{"formula": "CsIrS2", "sg": "R3m", "xc": "MVS", "calculated direct band gap [eV]": 2.228}
{"formula": "chalcopyrite AgGaSe₂", "sg": "I4̄2d, tetragonal", "measured": "band gap = 1.82 eV (chalcopyrite)", "xc": "HSE06 hybrid DFT", "calculated direct band gap [eV]": 1.456, "median ħω of optical transitions [eV]": 5.870}
{"formula": "Tl₄CdHgSi₂S₈", "sg": "P4̄2m, tetragonal", "xc": "HSE06 hybrid DFT", "calculated direct band gap [eV]": 1.789, "hole eff. mass (directional harmonic avg.) [m₀]": 0.776, "median ħω of optical transitions [eV]": 5.651}
{"formula": "CCl₃F₃Si", "sg": "C2/m, monoclinic", "case": "+2.4% uniaxial strain parallel to [100]", "xc": "vdW-DF-C09", "calculated direct band gap [eV]": 6.337}
{"formula": "C4H8Cl2N8Zn", "sg": "P21/c", "case": "at 6 GPa", "xc": "r2SCAN+D3(BJ)", "calculated direct band gap [eV]": 4.723}
{"formula": "RbKCdO₂", "sg": "I4mm, tetragonal", "xc": "DFT-LDA", "calculated direct band gap [eV]": 1.611}
{"formula": "Sr₃MoO₆", "sg": "C2/m, monoclinic", "xc": "HSE06 hybrid DFT", "calculated direct band gap [eV]": 3.787}
{"formula": "BaSeBr", "sg": "Immm", "xc": "r2SCANh", "calculated direct band gap [eV]": 2.813}
{"formula": "CaF₂", "sg": "P6₃/mmc, hexagonal", "case": "pressure: 4 GPa", "measured": "CaF2 (Fm-3m) at ambient pressure: smallest direct gap = 12.1 eV (far-UV reflectance)", "xc": "HSE06 hybrid DFT", "calculated direct band gap [eV]": 8.440}
{"formula": "C₃H₂₀Cl₂N₂O₅Pt", "sg": "P1̄, triclinic", "case": "pressure: 1.5 GPa", "xc": "DD-r2SCANH", "calculated direct band gap [eV]": 5.608}
{"formula": "NiAs-type MgTe", "sg": "P6₃/mmc, hexagonal", "measured": "MgTe (F-43m): band gap = 3.6 eV", "xc": "SCAN0", "calculated direct band gap [eV]": 3.869}
{"formula": "Sn₂GeS₆", "sg": "R3̄, rhombohedral", "case": "pressure: 4 GPa", "xc": "M06-2X", "calculated direct band gap [eV]": 4.749}